Simulation summary

Calculations on PdRhYLa (#38) (constrained to the LaYRhNi lattice) with r2SCAN+rVV10 yield a density of states within about 0.2 eV of the Fermi level of 0.551 states/eV per atom and a mean Fermi velocity of 4.977 10⁵ m/s.

Calculations on HgZnMgCl6 (#8) with r2SCAN+rVV10 (remark: doubtful: it includes the strain energy of another functional's geometry) yield an energy of mixing from MgHg2Cl6 and MgZn2Cl6 in the C2/m structure of 8.057 meV/atom.

With MACE-MPA-0 (machine-learned potential), we obtain for AlAsO4 (I-4) a volume of 17.6 Å³/atom. Experiment gives AlAsO4 (P3121) a volume of 13.61 Å³/atom (173 K, diffraction).

With PBEsol, we obtain for CoNbSi2 (#129) a calculated band gap of 0.00 eV.

With SevenNet-0 (machine-learned potential), we obtain for Sc2MgO4 (#64) a lowest optical phonon at the zone centre (negative if imaginary) of -178.4 cm⁻¹.

Calculations on CuNiBa2 (#160) with HSE06 yield a calculated band gap of 0.00 eV.

Calculations on MoTa2N3 (#155) (uniaxial strain ε = +1% along [0001]) with PBEsol+DMFT yield a largest lasting moment of a d shell in the paramagnet of 0.130 μB, a largest instantaneous moment of a d shell of 1.660 μB and a mass enhancement of the quasiparticles of 1.058.

Calculations on α-titanium (uniaxial strain ε = -1% along [11-20]) with HSE06 yield a calculated band gap of 0.00 eV. In the lab, unstrained Ti (P63/mmc) shows a band gap of 0 eV (a metal, no gap).

With HSE06, we obtain for ordered Mg0.4Hg0.4Zn0.2S (#160) ((11-20)-plane biaxial strain: -1.5%) a volume of 23.1 Å³/atom.

Calculations on Sb2GaN2As (#156) with HSEsol yield a volume of 18.2 Å³/atom.

Calculations on Cs2Y2MgZnSe6 (Amm2) with PBEsol yield a bulk modulus of 25 GPa.

Calculations on Zr3La (#187) with PBEsol yield a density of states within about 0.2 eV of the Fermi level of 1.125 states/eV per atom, a mean Fermi velocity of 2.810 10⁵ m/s, a shear modulus (Hill average) of 24.52 GPa, a Young's modulus (Hill average) of 65.94 GPa, an elastic constant C11 of 119.2 GPa and an elastic constant C12 of 46.06 GPa.

With PBEsol0, we obtain for FeInF6 (#2) (uniaxial strain ε = -1.5% along [11-20]) a largest spin moment on one atom of 4.266 μB.

With r2SCAN, we obtain for hexagonal diamond silicon (applied [1-100]–[0001] shear of +4.5%) (remark: without LO-TO splitting) a highest zone-center phonon frequency of 514 cm-1. In the lab, unstrained Si (4-layer polytype, P63/mmc) shows a highest zone-centre phonon of 516 cm⁻¹ (powder, Raman at room temperature).

Calculations on Cu3Rh2 (#166) (constrained to the Au2Cu3 lattice) with PBEsol yield a density of states within about 0.2 eV of the Fermi level of 1.178 states/eV per atom, a spin polarisation near the Fermi level of -50.22 %, a largest spin moment on one atom of 0.805 μB, a Drude plasma energy (mean over directions) of 4.258 eV, a Drude plasma energy (in the basal plane) of 4.107 eV and a Drude plasma energy (along c) of 4.546 eV.

Calculations on AuNaRbSb (#40) with r2SCAN yield a hole mass (harmonic mean over directions) of 0.632 m_e.

With vdW-DF2, we obtain for RbCuS (P63/mmc) a formation energy of -0.89 eV/atom.

With HISS, we obtain for K2TeBr4I2 (#87) a mean electron effective mass of 0.59 m_e.

Calculations on ordered TaW0.5Mo0.5N2 (#38) with r2SCAN yield a density of 13.86 g/cm³, a mean distance to the nearest neighbour of 2.191 Å, a lattice constant a of 2.903 Å, a lattice constant b of 5.743 Å, a lattice constant c of 10.03 Å and a mean distance from the N site to its 6 nearest neighbours of 2.205 Å.

With r2SCAN, we obtain for Rb2HOCl (#11) a formation energy of -1.73 eV/atom.

Calculations on HgPbSTe (#25) with SOGGA yield a formation energy of -0.14 eV/atom.

With PET-MAD-S 1.6 (machine-learned potential), we obtain for AgPdV2S4 (#164) (remark: without LO-TO splitting) a highest zone-center phonon frequency of 480 cm-1.

Calculations on Ca6Se4S (#5) with r2SCAN yield a calculated band gap of 0.50 eV.

With r2SCAN, we obtain for AuTi2C (#166) a resistivity times mean free path, ρλ (in the basal plane) of 10.26 10⁻¹⁶ Ω m² and a resistivity times mean free path, ρλ (along c) of 24.83 10⁻¹⁶ Ω m².